Computed values

Calculations on CdSiP2 chalcopyrite (+2.4% strain applied along the [110] axis) with r²SCAN (remark: without LO-TO splitting) yield a highest Γ-point phonon frequency of 476 cm^-1.

With GGA-PBEsol, we obtain for hexagonal HgScAu2Si2 (space group P-6m2) (remark: without LO-TO splitting) a highest Γ-point phonon frequency of 336 cm^-1.

With HSE, we obtain for BaSrCaFeS6 (space group F-43m) (remark: without LO-TO splitting) a highest Γ-point phonon frequency of 378 cm^-1.

Calculations on monoclinic KMgCuSe2 (space group P2/c) with r²SCAN (remark: without LO-TO splitting) yield a highest Γ-point phonon frequency of 329 cm^-1.

With r2SCAN+D4, we obtain for SrZn2O3 (space group Immm) (remark: without LO-TO splitting) a highest Γ-point phonon frequency of 593 cm^-1.

Calculations on tetragonal NaF (space group I4/mmm) with vdW-DF3-opt2 (remark: without LO-TO splitting) yield a highest Γ-point phonon frequency of 300 cm^-1. Experimentally, NaF (Fm-3m) has a highest zone-centre phonon of 250.5 cm⁻¹.

With r²SCAN, we obtain for rhombohedral BaLa2Co (space group R3m) (remark: without LO-TO splitting) a highest Γ-point phonon frequency of 143 cm^-1.

Calculations on cubic NiSiP (space group F-43m) with r²SCAN (remark: without LO-TO splitting) yield a highest Γ-point phonon frequency of 259 cm^-1.

With HSE, we obtain for monoclinic OsRuFe2P8 (space group C2/m) (-1% strain applied along the [001] axis) (remark: without LO-TO splitting) a highest Γ-point phonon frequency of 530 cm^-1.

With MACE-MPA-0 (machine-learned potential), we obtain for tetragonal CaPtLi2 (space group P4/mmm) (at the lattice parameters of CaPtAu2) (remark: without LO-TO splitting) a highest Γ-point phonon frequency of 384 cm^-1.

Calculations on GaAl3As4 (space group Cm) with PET-OMAD-S (machine-learned potential) (remark: without LO-TO splitting) yield a highest Γ-point phonon frequency of 368 cm^-1.

Calculations on Rb2AuBi (space group Cmcm) with PET-OMat-S (machine-learned potential) (remark: without LO-TO splitting) yield a highest Γ-point phonon frequency of 138 cm^-1.